{"compound": "BaCaTi2O6", "space_group": "P4mm", "system": "-1.5% biaxial strain in the (001) plane", "method": "DFT (PBE)", "mean atomic volume [A^3/atom]": 13.3}
{"compound": "MgLuIn3Al3", "space_group": "P-4m2", "method": "PET-OMat-S (machine-learned potential)", "polycrystalline shear modulus in the Voigt-Reuss-Hill approximation [GPa]": 19.81, "VRH-averaged elastic modulus E [GPa]": 53.15, "C11 [GPa]": 92.56, "C12 [GPa]": 31.98, "C13 [GPa]": 43.02, "C33 [GPa]": 83.13}
{"compound": "clinopyroxene MgGeO3", "method": "DFT (LDA)", "electron band mass [m_0]": 0.35}
{"compound": "Cd4SSeTe2", "space_group": "Pm", "system": "-3% biaxial strain in the (001) plane", "method": "PET-OMat-S (machine-learned potential)", "lowest zone-center optical phonon frequency (negative if imaginary) [cm^-1]": 21.13}
{"compound": "InAl3O6", "space_group": "R-3", "system": "R-3 order with 12% unlike pairs", "method": "DFT (PBE)", "formation enthalpy [eV atom⁻¹]": -2.60}
{"compound": "C2Ge5Si5", "space_group": "P3m1", "method": "GFN1-xTB (tight binding)", "mean atomic volume [A^3/atom]": 19.3}
{"compound": "2H-WTe2", "space_group": "P63/mmc", "method": "DFT (LDA)", "mean atomic volume [A^3/atom]": 24.3}
{"compound": "α-cristobalite GeO2", "method": "HSE06@PBE", "calculated VBM–CBM gap [eV]": 5.35, "expt.": "GeO2 (rutile, P42/mnm): band gap 4.68 eV (10 K, optical absorption)"}